Calculated properties

| compound | symmetry | case | measured | functional | result |
|---|---|---|---|---|---|
| V5MoN6 | P-62m | - | - | PET-OMat-S (machine-learned potential) | volume 9 Å3/atom |
| tetragonal Ti2NbSb | P4/mmm, tetragonal | - | - | DFT (PBEsol) | density of electronic states g(E) within roughly 0.2 eV on either side of the Fermi level 0.780 states/eV per atom; mean Fermi speed 3.227 10⁵ m/s; polycrystalline shear modulus in the Voigt-Reuss-Hill approximation 72.89 GPa; VRH-averaged elastic modulus E 186.4 GPa; C11 215.9 GPa; C12 112.5 GPa |
| cubic YAlF6 | Fm-3m, cubic | biaxially strained by +3% in the (001) plane | - | hybrid DFT (HSE06) | calculated direct gap Eg,dir 9.215 eV; strain-induced change in total energy 21.34 meV per atom; direction-averaged in-plane stress σip (positive for tension) 6.727 GPa |
| ZrMoCN | P31m | - | - | DFT (r2SCAN) | room-temperature resistivity 142 uOhm cm |
| Y3Cu | P4/mmm | - | - | DFT (PBEsol) | density of electronic states g(E) within roughly 0.2 eV on either side of the Fermi level 1.343 states/eV per atom; mean Fermi speed 2.552 10⁵ m/s; direction-averaged ωp 3.552 eV; Drude plasma frequency for light polarized in the basal plane 3.988 eV; Drude plasma frequency for light polarized along c 2.461 eV; ρ0λ averaged over transport directions 12.70 10⁻¹⁶ Ω m² |
| TaNbPdNi | P4mm | - | - | hybrid DFT (HSE06) | calculated energy band gap 0.0 eV |
| tetragonal TaGe2 | I4/mmm, tetragonal | - | TaGe2 (P6222): volume = 15.79 Å³/atom (diffraction) | r²SCAN+SOC | volume 16 Å3/atom |
| tetragonal Ti2Mo2Rh | I4/mmm, tetragonal | - | - | HSEsol | density of electronic states g(E) within roughly 0.2 eV on either side of the Fermi level 0.264 states/eV per atom |